Computed values

1. AlWCAs (No. 156): GGA-PBE mean atomic volume 16.3 Å³/atom
2. hafnium(IV) silicate (No. 141): GGA-PBEsol mean atomic volume 10.8 Å³/atom [expt.: volume 10.73 Å³/atom (diffraction)]
3. rhombohedral LaAlO3 (R-3c), at 12 GPa: SCAN mean atomic volume 10.3 Å³/atom [expt.: LaAlO3 (R-3c) at ambient pressure: volume 10.85 Å³/atom (diffraction)]
4. alpha-Zr (P63/mmc), at 4.5 GPa: GGA-PBEsol mean atomic volume 21.5 Å³/atom [expt.: Zr (P63/mmc) at ambient pressure: volume 23.28 Å³/atom (diffraction)]
5. Ta2VN3 (P-6m2): RPBE mean atomic volume 10.4 Å³/atom
6. half-Heusler NbCoSb (No. 216): PET-OMAD-S (machine-learned potential) mean atomic volume 17.1 Å³/atom
7. Ga₂PSb (No. 166): r²SCAN mean atomic volume 20.1 Å³/atom
8. L21 HfPd₂Al, P = 8 GPa: PET-OMAD-S (machine-learned potential) mean atomic volume 15.3 Å³/atom
9. zinc-blende CdTe (F-43m), +1.5% uniaxial strain along [001]: GGA-PBEsol mean atomic volume 34.5 Å³/atom [expt.: unstrained CdTe (F-43m): volume 34.01 Å³/atom (diffraction)]
10. NiAs-type SnCu (P63/mmc), -2.4% biaxial strain in the (0001) plane: PBE+D3(BJ)+SOC mean atomic volume 17.9 Å³/atom [expt.: unstrained SnCu (P63/mmc): volume 19.33 Å³/atom (diffraction)]
11. CdHgS₂ (No. 156), P = 6 GPa: GGA-PBEsol mean atomic volume 23.2 Å³/atom
12. CdAg (Pm-3m): LAK mean atomic volume 20.8 Å³/atom [expt.: volume 18.46 Å³/atom (diffraction)]
13. ZrTiSi₄ (No. 22): GGA-PBE mean atomic volume 15.6 Å³/atom
14. wurtzite aluminium nitride (No. 186), biaxially strained by +1% in the (101̄0) plane: PBE+D3(BJ) mean atomic volume 10.5 Å³/atom [expt.: unstrained AlN (P63mc): volume 10.43 Å³/atom (diffraction)]
15. rock-salt barium monosulfide (No. 225), biaxially strained by -0.5% in the (001) plane: r²SCAN mean atomic volume 32.8 Å³/atom [expt.: unstrained BaS (Fm-3m): volume 32.58 Å³/atom (diffraction)]
16. dimagnesium silicide (No. 225), biaxially strained by -2.25% in the (001) plane: SevenNet-l3i5 (machine-learned potential) mean atomic volume 20.9 Å³/atom [expt.: unstrained Mg2Si (Fm-3m): volume 21.22 Å³/atom (diffraction)]
17. VTaNbC₃ (No. 107): GGA-PBEsol mean atomic volume 10.4 Å³/atom
18. Be2C (Fm-3m): PET-OMat-S (machine-learned potential) mean atomic volume 6.8 Å³/atom [expt.: volume 6.77 Å³/atom (diffraction)]
19. periclase (magnesium monoxide), +0.8% uniaxial deformation along [001]: GGA-PBEsol mean atomic volume 9.4 Å³/atom [expt.: unstrained MgO (Fm-3m): volume 9.28 Å³/atom (77 K, diffraction)]
20. YAuSn (No. 186): GGA-PBE mean atomic volume 23.9 Å³/atom [expt.: volume 22.87 Å³/atom (diffraction)]
21. hawleyite (cadmium monosulfide), biaxially strained by -3.6% in the (001) plane: Stillinger-Weber (force field) mean atomic volume 23.6 Å³/atom [expt.: unstrained CdS (F-43m): volume 24.81 Å³/atom (diffraction)]
22. diamond (carbon), -0.8% uniaxial deformation along [001]: GGA-PBEsol mean atomic volume 5.6 Å³/atom [expt.: unstrained C (Fd-3m): volume 5.67 Å³/atom (323 K, diffraction)]
23. cadmium carbodiimide (No. 166): DFT-LDA mean atomic volume 12.6 Å³/atom [expt.: volume 13.10 Å³/atom (diffraction)]
24. CaP₆ (No. 221): MACE-MPA-0 (machine-learned potential) mean atomic volume 24.8 Å³/atom
25. matlockite-type BaFCl (No. 129): GGA-PBEsol mean atomic volume 22.8 Å³/atom [expt.: volume 23.56 Å³/atom (diffraction)]
26. TaWMo₂ (No. 10): MACE-MPA-0 (machine-learned potential) mean atomic volume 16.4 Å³/atom
27. hexagonal gallium mononitride, biaxially strained by -2.25% in the (0001) plane: DFT-LDA mean atomic volume 10.8 Å³/atom [expt.: unstrained GaN (P63mc): volume 11.52 Å³/atom (diffraction)]
28. ZrCd₂Al (No. 225): GGA-PBEsol mean atomic volume 19.6 Å³/atom
29. Na₂HgO₂ (No. 139): PBE+D3(BJ) mean atomic volume 15.4 Å³/atom [expt.: volume 15.49 Å³/atom (diffraction)]
30. LiZnP (F-43m): GGA-PBEsol mean atomic volume 15.2 Å³/atom [expt.: volume 16.08 Å³/atom (diffraction)]
31. rock-salt LaSe (Fm-3m): DFT-LDA mean atomic volume 26.7 Å³/atom [expt.: volume 27.65 Å³/atom (diffraction)]
32. HfMoC (R3m): r²SCAN mean atomic volume 14.2 Å³/atom